First-principles data

With PBE, we obtain for W2C (P-31m) an electronic density of states near the Fermi level (within about 0.2 eV) of 0.584 states/eV per atom.

With GFN1-xTB (tight binding), we obtain for ordered Sn0.5Ge0.5 (P6_3mc) a shear modulus (VRH average) of 23.98 GPa, an E_Hill of 64.05 GPa, a single-crystal elastic constant C11 of 99.28 GPa, a single-crystal elastic constant C12 of 50.73 GPa, a single-crystal elastic constant C13 of 42.09 GPa and a single-crystal elastic constant C33 of 116.8 GPa.

With PBE, we obtain for BaSrTi2O6 (P4/mmm) (+1.5% biaxial strain in the (001) plane) an effective mass of electrons of 0.61 m0.

Calculations on Mo2 Si6 W1 (C222) (-4.5% [010] uniaxial strain) with PBE yield a volume per atom of 13.2 Å³/atom.

With HSE06@PBE, we obtain for 4H-SnS2 a calculated band gap of 1.89 eV. As measured, SnS2 (P63mc) has a band gap of 2.22 eV (4-layer polytype, optical absorption).

Calculations on Mn2SeTe (Cm) (-2% biaxial strain in the (010) plane) with PBEsol yield a magnetic moment of 0.00 μ_B/atom.

Calculations on Hg3 Sb2 (Pn-3m) with LDA yield a volume per atom of 30.1 Å³/atom.

With PBEsol, we obtain for a freestanding sheet of Bi1 Sb1 Sn1 Te4 an E_vac − E_VBM of 5.00 eV.

With HSE06, we obtain for zinc-blende CdS (F-43m) a calculated min. direct gap of 1.752 eV. When CdS (F-43m) is measured, the band gap is 2.42 eV (sphalerite, 298 K).

With PBEsol, we obtain for Fe3 In1 Rh4 (Pmmm) a density of states at the Fermi level of 0.997 states/eV per atom, a spin polarisation of the electronic states near the Fermi level of -78.99 % and a largest atomic spin magnetic moment of 3.164 μB.

Calculations on Mo2 N3 W1 (P-3m1) (under biaxial strain of -1.6% in the (0001) plane) with PET-MAD-S 1.6 (machine-learned potential) yield an elastic strain energy of 8.840 meV atom⁻¹ and a ⟨σ∥⟩ (tension positive) of -9.376 GPa.

Calculations on GeSi4 (R3m) (+3.38% shear strain between [11-20] and [1-100]) with Tersoff (force field) yield an elastic strain energy of 4.274 meV atom⁻¹ and a shear stress of 1.966 GPa.

With MACE-MPA-0 (machine-learned potential), we obtain for Al1 Ru2 W1 (Fm-3m) a lowest zone-centre optic mode frequency (negative when imaginary) of 107.3 1/cm.

Calculations on I3 Na2 (R-3c) (8 GPa) with PBE yield a volume per atom of 28.1 Å³/atom.

With PBEsol, we obtain for Al (Fm-3m) (-2% uniaxial strain along [111]) a volume per atom of 16.0 Å³/atom. As measured, unstrained Al (Fm-3m) has a volume of 16.41 Å³/atom (diffraction).

With r²SCAN, we obtain for Pd1 Pt1 S2 Te2 (P2/m) a lattice constant a of 5.315 Å, a b of 3.778 Å, a c of 6.757 Å, a mass density of 7.618 g/cm3, an average nearest-neighbor distance of 2.488 Å and a β (conventional cell) of 94.09 deg.

Calculations on Ba1 Fe2 O6 Zr1 (P4/mmm) with PBEsol yield a magnetic moment of 0.50 μ_B/atom.

Calculations on Cl2 Sr1 (Pnnm) with SCAN yield a calculated min. direct gap of 5.944 eV. In experiments on Cl2 Sr1 (Fm-3m), the band gap is 7.5 eV (Cl K and L2).

With SevenNet-0 (machine-learned potential), we obtain for Al1 Mn2 Nb1 (Fm-3m) (under biaxial strain of -0.5% in the (001) plane) an elastic strain energy of 0.681 meV atom⁻¹ and a ⟨σ∥⟩ (tension positive) of -1.601 GPa.

Calculations on manganochromite (MnCr2O4) with rSCAN yield a largest atomic spin magnetic moment of 4.354 μB.

With PET-OMAD-S+D3(BJ) (machine-learned potential), we obtain for Hf2 K1 O6 Sc1 (Amm2) (2.5 GPa) a volume per atom of 13.1 Å³/atom.

Calculations on 1T-HfS2 (P-3m1) (+2.25% shear, axes [1-100] and [11-20]) with LDA yield a lowest zone-centre optic mode frequency (negative when imaginary) of 151.7 1/cm.

Calculations on Ba1 O6 Sr1 Zr2 (P4/mmm) (+2.25% shear, axes [100] and [001]) with PBEsol yield an average nearest-neighbor distance of 2.237 Å, a smallest first-neighbour distance of strontium of 2.850 Å and a longest Sr–X distance (X = first-shell neighbor) of 2.952 Å.

Calculations on Ca1 Mn2 O4 (I4_1/a) with r²SCAN (remark: not the ground state) yield a mass density of 4.309 g/cm3, an average nearest-neighbor distance of 1.944 Å, a lattice constant a of 5.883 Å, a c of 9.531 Å and a mean distance between the calcium site and the 4 closest atoms of 2.328 Å. Measurements on Ca1 Mn2 O4 (marokite, Pbcm) find a density of 4.64 g/cm³ (measured specific gravity).